Computed values

formula; space group; observed; method; result
h-ferroferric oxide; #63; Fe3O4 (phase not stated): Debye temperature 571 K (140 K, calorimetric, above Verwey transition, heat capacity); r2SCAN+U; "upper limit of the phonon spectrum 625 1/cm; phonon band centre 330 1/cm; Debye temperature ΘD based on the mean phonon frequency ⟨ω⟩ 633 K; maximum phonon gap 0 1/cm; ZPE 61.4 meV per atom; cv at 298 K 0.600 J/(g K)"
O6 Pt1 Sr3 Zn1; #167; Debye temperature 396 K (powder, calorimetric, low-temperature heat capacity fit); DFT (r2SCAN); "upper limit of the phonon spectrum 647 1/cm; highest longitudinal-optic mode frequency at the Brillouin zone centre 647 1/cm; phonon band centre 285 1/cm; Debye temperature ΘD based on the mean phonon frequency ⟨ω⟩ 547 K; maximum phonon gap 68 1/cm; ZPE 53.1 meV per atom"